First-principles data

Compound	Space group	System	Functional	Remark	Result	expt.
Ga3AlAs4	Pm, No. 6	-	HSE06@PBE	-	calculated band gap 1.53 eV	Ga0.75Al0.25As (alloy, F-43m): band gap 1.81 eV (film, 300 K, direct, reflectivity)
chromatite (calcium chromate(VI))	-	(110) face, film 13.0 angstroms in thickness	B3LYP	doubtful	calculated minimum direct energy gap 3.816 eV	-
InGaS3(11-20) surface	R3c, No. 161	film 9.5 angstroms in thickness	r²SCAN+D3(BJ)	-	specific surface energy 0.56 J/m2	-
chalcopyrite magnesium silicon nitride(110) surface	-	film 8.2 angstroms in thickness	HSE06@PBE	-	calculated band gap 3.76 eV	bulk MgSiN2 (Pna21): band gap 5.6 eV (X-ray emission and absorption)
C15 CaAl2	-	tin at the aluminum position, 1 in every 16 substituted	DFT-PBEsol	doubtful: it includes the strain energy of another functional's geometry	substitution energy -0.26 eV	-
Hf2Al	I4/mcm, No. 140	-	DFT-PBEsol	-	atomic volume 19.8 Å³ per atom	-
Au4Ag(10-11) surface	R-3m, No. 166	film 5.0 angstroms in thickness	MACE-MPA-0 (machine-learned potential)	-	specific surface energy 0.79 J/m2	-
Al2AsSb	P3m1	-	HSE06@PBE	-	calculated band gap 0.93 eV	-
rhombohedral BiI3	R-3	-	hybrid DFT (HSE06)	-	calculated band gap 3.02 eV	optical gap 2.06 eV (the lowest bright exciton, at 50 K, by optical reflectance, on a single crystal)
In2AlGaO6	Cm, No. 8	neutral oxygen monovacancy (site 4 of 6), 30-atom host supercell, chemical potentials taken from the elemental phases	DFT-PBEsol	-	defect formation energy 4.43 eV	-
NbP (niobium monophosphide)	I41md, No. 109	(110) face, film 7.0 angstroms in thickness	DFT-PBE	-	E_vac − E_F 3.92 eV	-
pyrite-type tin(IV) oxide(001) surface	Pa-3, No. 205	film 10.2 angstroms in thickness	DFT-PBEsol	-	ionisation energy 7.41 eV	SnO2 (P42/mnm): ionisation energy 7.9 eV